Calculated properties

formula	space group	case	experiment	functional	remark	result
Au2 C1 Ti2	R-3m	-	-	r²SCAN+SOC	doubtful: it includes the strain energy of another functional's geometry	heat of formation -0.7 eV atom⁻¹
Hf2 Se10 Zr3	P-1	Se-site As (As_Se) (site 3 of 5), substituted fraction x = 1/20	-	rVV10	-	substitutional energy 1.8 eV
C2 Cs1 Cu1	P4_2/mmc	C-site P (P_C), substituted fraction x = 1/16	-	DD-RSH-CAM	-	calculated widest band gap in the vicinity of the Fermi level 2.055 eV; calculated occupied-unoccupied gap 1.942 eV; net magnetic moment of the simulation cell (spin only) 1 μ_B; highest spin moment of any atom 0.308 μ_B
Cd2 Te3 Zn1	C2	(100) slab, d_slab = 20.2 Å	-	HISS+SOC	-	IP 5.7 eV
Cd2 S3 Te1 Zn2	Cm	-	-	PBEsol	doubtful: the gap is so narrow that the bands may be inverted	mh* (harmonic average over directions) 0.290 m0
L21 HoAg2In	-	In-site Mg (Mg_In), substituted fraction x = 1/8	-	PBEsol	-	a-axis length 6.905 Å; mean dopant–neighbour distance over the 8 closest atoms 2.941 Å; volumetric strain based on volume per atom 0.152 %
S3 Te1 W2	-	S-site Se (Se_S) (site 2 of 3) in a sheet, 4.17% Se substitution	-	r²SCAN	doubtful	E_vac − E_CBM 4.4 eV
Fe1 O6 Pb2 Ta1	I4/m	(100) slab, d_slab = 11.2 Å	-	HSE06	not the ground state; doubtful: the cells may differ in a second way, such as a distortion that only some of them made, so their differences needn't come from the stated change	calculated electronic band gap 2.8 eV
F5 Pd1	C2/c	neutral F vacancy (V_F) (site 2 of 3), periodic cell with 36 atoms	-	HISS	-	electronic DOS in a window of about ±0.4 eV centered on the Fermi energy 0.423 states/eV per atom
ScCu4Ga3O8	P2/m	neutral O vacancy (site 3 of 4), 32-atom cell	-	r²SCAN	-	average outward displacement of the defect's nearest neighbors -0.130 Å; largest displacement of a host atom 0.589 Å
Au2Ag7InSn2	Amm2	neutral Sn vacancy (next to 6 Ag, 2 In and 4 Sn), 36-atom cell	-	HSE06	doubtful	electronic DOS in a window of about ±0.4 eV centered on the Fermi energy 0.203 states/eV per atom
Ti2Ta2C3	P-1	-	-	HISS+SOC	-	calculated electronic band gap 0.0 eV
As2 La3 S1	Immm	(100) slab, d_slab = 8.5 Å	-	LDA	doubtful: it includes the strain energy of another functional's geometry	γ_surf 1.3 J/m^2
δ-WN	-	W-site La (La_W), 25% La substitution	-	LDA	-	electronic DOS in a window of about ±0.4 eV centered on the Fermi energy 0.360 states/eV per atom
Nb13 Ti3	Amm2	Ti-site Sc (Sc_Ti) (next to 12 Nb and 2 Ti), substituted fraction x = 1/6	-	PBEsol	-	electronic DOS in a window of about ±0.4 eV centered on the Fermi energy 1.459 states/eV per atom
Ge2 Ta1	P3_112	neutral Ge vacancy (V_Ge), Ge-rich case, periodic cell with 27 atoms	-	AM05	doubtful: it includes the strain energy of another functional's geometry	formation energy E_f 1.7 eV
Al1 Co4 Nb1	F-43m	Nb-site Ta (Ta_Nb), substituted fraction x = 1/4	-	WC	-	electronic DOS in a window of about ±0.4 eV centered on the Fermi energy 1.253 states/eV per atom; degree of spin polarisation around EF -3.66 %; net magnetic moment of the simulation cell (spin only) 1.082 μ_B; highest spin moment of any atom 0.080 μ_B
K2Ca2PAs	P4mm	-	-	r²SCAN	-	a-axis length 5.058 Å; c lattice constant 7.575 Å
NaH3N2C2O3	P21/m	F substituting for O (site 1 of 3), 1 in 12	-	HSE06	-	calculated widest band gap in the vicinity of the Fermi level 2.313 eV; calculated occupied-unoccupied gap 2.313 eV; net magnetic moment of the simulation cell (spin only) 1 μ_B; highest spin moment of any atom 0.339 μ_B
In1 Pd2 Rh1 Sn2 Y3	Cm	neutral native Pd interstitial (Pd_i), supercell size: 27 atoms, reference: pure elements	-	HSE06	doubtful: it includes the strain energy of another functional's geometry	formation energy E_f 1.1 eV
Nb5 Te4	I4/m	Te-site P (P_Te), substituted fraction x = 1/12	-	r²SCAN-L	doubtful: it includes the strain energy of another functional's geometry	substitutional energy -0.9 eV
Ca1 O6 Sr1 Ti2	I-42m	(100) slab, d_slab = 10.8 Å	-	r²SCAN	-	IP 6.5 eV
Cd1 Hg2 Mg1 Te4	R3m	(11-20) slab, d_slab = 6.9 Å	-	PBEsol	-	IP 5.1 eV
Ag1 Cd2 In1 Se4	I-42m	Ag-site Au (Au_Ag), substituted fraction x = 1/4	-	mBEEF	doubtful: it includes the strain energy of another functional's geometry	substitutional energy 0.7 eV
Co1 Ir2 Ti4	R-3m	neutral Co-on-Ir antisite (Co_Ir), periodic cell with 28 atoms	-	PBEsol	-	electronic DOS in a window of about ±0.4 eV centered on the Fermi energy 0.971 states/eV per atom; degree of spin polarisation around EF 10.24 %; highest spin moment of any atom 0.452 μ_B
B8 MgTe	-	Mg-site Cr (Cr_Mg), substituted fraction x = 1/24	-	r²SCAN	-	net magnetic moment of the simulation cell (spin only) 4 μ_B; highest spin moment of any atom 3.937 μ_B
Cu1 Fe1 Si4 Ti4	Cm	-	-	PET-OMat-S (machine-learned potential)	-	Voigt–Reuss–Hill shear modulus 70.97 GPa; modulus of elasticity (Hill average) 184.1 GPa; highest phonon frequency at q = 0 for the cell used in the calculation 449.8 cm^-1; ΔE_mix vs. C2/m FeTi2Si2 and C2/m CuTi2Si2 26.13 meV per atom; VRH Poisson's ratio 0.297; longitudinal sound velocity vl (polycrystalline) 7.056 km/s
Ag4 Ge1 Hg2 Se4 Si1 Te4	C2	-	-	r²SCAN	-	heat of formation -0.2 eV atom⁻¹
Ta2Mo	I4/mmm	neutral Mo vacancy, 27-atom cell	-	PBEsol	-	electronic DOS in a window of about ±0.4 eV centered on the Fermi energy 0.905 states/eV per atom
In3 Pb1 Ru2	Fmmm	-	-	GAM	-	average volume per atom 23 Å³ per atom
Al3 As1 B2 P4	Cm	-	-	HSE06	-	a-axis length 12.18 Å; b 3.574 Å; c lattice constant 8.906 Å; theoretical density 2.954 g cm⁻³; average nearest-neighbor distance 2.111 Å; cell angle beta (conventional cell) 119.1 degrees
Cd1 O3 Si1	R-3	-	Cd1 O3 Si1 (P21/c): volume = 12.62 Å³/atom (293 K, diffraction)	PBEsol	-	average volume per atom 10 Å³ per atom